Compound	Space group	Case	Functional	Remark	Result	experiment
HfSc2BaO6	#155	-	r²SCAN	-	E_form -3.5 eV/atom	-
2H-SiC	P63mc	-1% uniaxial strain along [11-20]	SevenNet-l3i5 (machine-learned potential)	without LO-TO splitting	highest Γ-point phonon frequency 790 cm^-1	unstrained SiC (3-layer polytype, F-43m): highest zone-centre phonon 795 cm⁻¹ (Raman)
PrB6 (praseodymium hexaboride)	#221	-	PBEsol	not the ground state	volume 10 Å3/atom	volume 10.00 Å³/atom (diffraction)
cubic ZrO2	Fm-3m	-	HSE06	-	calculated Eg^dir 5.365 eV	ZrO2 (monoclinic, P21/c): smallest direct gap 5.3 eV (electron energy loss spectroscopy)
Ga2SSe2	#156	at a pressure of 3 GPa	PBE+D3	-	mean density of states in a window of roughly ±0.2 eV centred on EF 0.262 states/eV per atom	-
LaAs2 (lanthanum diarsenide)	#64	-	PBEsol	-	E_form -1.0 eV/atom	-
GaB5N3Sb3	C2	at 1.5 GPa	PBE+D3(BJ)	-	lattice parameter a 8.839 Å; lattice constant b 5.051 Å; unit cell dimension c 9.440 Å; D_calc 4.256 g/cm^3; average nearest-neighbor distance 1.696 Å; minimum first-shell coordination distance d_min of B 1.380 Å	-
Al2CoTi	#166	-	PBE	-	E_form -0.2 eV/atom	-